FeCo2Ni4Au (space group Pmm2, no. 25), biaxially strained by -1% in the (100) plane by DFT (PBEsol) → maximum first-shell bond length around nickel 2.616 angstrom, out-of-plane strain normal to (100) 1.177 %
CaCuP (space group P63/mmc, no. 194) by DFT-LDA (remark: doubtful) → average DOS within approximately ±0.2 eV of the Fermi level 0.101 states/eV per atom
Mg2AsCl (space group P3m1, no. 156) by DFT (PBE) → lowest zone-center optical phonon frequency (negative if imaginary) 62.49 cm⁻¹
AlB3As4 (space group P-6m2, no. 187) by r2SCAN meta-GGA → hole effective mass m_h* harmonically averaged over directions 0.500 m_e
ordered Cd0.5Mg0.5Cl2 (space group I-4, no. 82) by HSE06@PBE → theoretical electronic band gap 5.46 eV
Hf6FeGa2 (space group P-62m, no. 189) by PET-OMat-S (machine-learned potential) → heat of formation -0.34 eV per atom
MoReS4 (space group Pm, no. 6), [100] axis strained uniaxially by -1% by PBE+D3(BJ) → average DOS within approximately ±0.2 eV of the Fermi level 0.467 states/eV per atom, energy relative to the unstrained structure 0.857 meV atom⁻¹, uniaxial stress (+ tensile, − compressive) -1.490 GPa
ordered Cd0.2Mg0.8S0.8Te0.2 (space group R3m, no. 160), biaxially strained by -1% in the (0001) plane by PET-OMAD-S+D3(BJ) (machine-learned potential) → cell volume per atom 23.7 Å³ per atom
Ti3C2Sn MAX phase by WC (remark: doubtful: it includes the strain energy of another functional's geometry) → heat of formation -0.92 eV per atom
K2Na3Ag3Se4 (space group Cm, no. 8), biaxially strained by +1% in the (001) plane by DFT (PBE) → CBM effective mass 0.25 m_e
B2 FeCo (space group Pm-3m) by DFT-LDA → average DOS within approximately ±0.2 eV of the Fermi level 0.865 states/eV per atom, average electron speed at the Fermi level 3.311 10⁵ m/s, DOS spin polarization near E_F -63.66 %, Voigt–Reuss–Hill shear modulus 101.6 GPa, Young's modulus E in the Hill approximation 268.0 GPa, c11 318.8 GPa
ordered Ga0.25Al0.75N (space group P3m1, no. 156), under uniaxial strain of +1.6% in the [0001] direction, other dimensions fixed by HSE06@PBE → theoretical electronic band gap 4.50 eV; vs experimental value: Ga0.25Al0.75N (alloy, wurtzite, P63mc): band gap = 5.25 eV (film, 300 K, deep-UV photoluminescence)
Li3PO4 (space group Pnma) by DFT (PBEsol) → cell volume per atom 9.8 Å³ per atom; vs experimental value: volume = 9.93 Å³/atom (diffraction)
WVC2 (space group Pmm2, no. 25), +3% biaxial (001) strain at constant perpendicular cell length by DFT (PBEsol) → average DOS within approximately ±0.2 eV of the Fermi level 0.776 states/eV per atom, average electron speed at the Fermi level 2.899 10⁵ m/s, energy relative to the unstrained structure 43.31 meV atom⁻¹, mean in-plane stress σ_∥ (positive = tensile) 23.07 GPa
Se (space group C2/m, no. 12) by LDA (VWN) → theoretical electronic band gap 0.00 eV; vs experimental value: Se (P3121): band gap = 1.8 eV (298 K)
P2TeO8 (space group Pnnm, no. 58), initial space group P21/c by HSE06@PBE → theoretical electronic band gap 1.59 eV
wurtzite GaAs (space group P63mc) by PET-MAD-S 1.6+D3(BJ) (machine-learned potential) → cell volume per atom 22.5 Å³ per atom; vs experimental value: GaAs (F-43m): volume = 22.59 Å³/atom (diffraction)
SnAl2 (space group Immm, no. 71), external pressure of 2 GPa by DFT (PBE) → length of lattice vector a 3.051 angstrom, lattice constant b 3.919 angstrom, unit-cell parameter c 10.09 angstrom, crystal density 4.752 g/cm^3, mean nearest-neighbor separation 2.892 angstrom, minimum first-shell distance around Sn 3.051 angstrom
wurtzite AlAs, biaxially strained by +3% in the (0001) plane by SCAN → lowest zone-center optical phonon frequency (negative if imaginary) 73.49 cm⁻¹
NbP (space group Fm-3m) by MACE-MPA-0 (machine-learned potential) → speed of sound (longitudinal, polycrystalline) 5.962 km s⁻¹, shear sound speed (polycrystalline) 3.376 km s⁻¹, elastic Debye temperature θ_D 451.3 K
Ba3ZrTi2O9 (space group P4/mmm, no. 123) by HSE06 hybrid DFT → theoretical electronic band gap 3.25 eV
Zn3BiPAs2 (space group P-6m2, no. 187) by PET-MAD-S 1.6 (machine-learned potential) → heat of formation 0.11 eV per atom
Sb2S2Te (space group I4/mmm, no. 139), external pressure of 4 GPa by PET-OMat-S (machine-learned potential) → lowest zone-center optical phonon frequency (negative if imaginary) -55.20 cm⁻¹
cubic perovskite BaMoO3, biaxially strained by -2% in the (110) plane by DFT (PBEsol) → energy relative to the unstrained structure 11.32 meV atom⁻¹, mean in-plane stress σ_∥ (positive = tensile) -7.160 GPa
TlCN2 (space group P63/mmc, no. 194) by DFT (PBEsol) → crystal density 6.350 g/cm^3, mean nearest-neighbor separation 1.567 angstrom, length of lattice vector a 3.848 angstrom, unit-cell parameter c 9.966 angstrom, mean distance d_avg of the 6 nearest atoms from the Tl site 2.551 angstrom
HfZrO4 (space group Pc), -1.6% biaxial strain in the (001) plane by r2SCAN meta-GGA → CBM effective mass 1.69 m_e
ordered Hg0.5Cd0.5S (space group P63mc, no. 186), shear strain of +2.25% between the [0001] and [11-20] directions by DFT (PBEsol) → energy relative to the unstrained structure 0.543 meV atom⁻¹, shearing stress (τ) 0.310 GPa
ordered Cd0.5Hg0.5Te (space group P3m1, no. 156), biaxially strained by -1% in the (0001) plane by HSE06 hybrid DFT → theoretical direct band gap 0.419 eV
MgHfOs2C4 (space group P4mm, no. 99) by rSCAN → theoretical electronic band gap 0.00 eV
La2CoSnO6 (space group Fm-3m, no. 225), external pressure of 2.5 GPa by DFT (PBE) → length of lattice vector a 7.939 angstrom, crystal density 7.320 g/cm^3, mean nearest-neighbor separation 2.114 angstrom, minimum first-shell distance around Co 1.926 angstrom, maximum first-shell bond length around cobalt 1.926 angstrom, relative volume variation -4.237 %
RuGe (space group P63/mmc, no. 194) by PET-OMat-S (machine-learned potential) → heat of formation 0.26 eV per atom
Ag (space group Fm-3m, no. 225) by PBE+SOC → average DOS within approximately ±0.2 eV of the Fermi level 0.268 states/eV per atom, average electron speed at the Fermi level 14.24 10⁵ m/s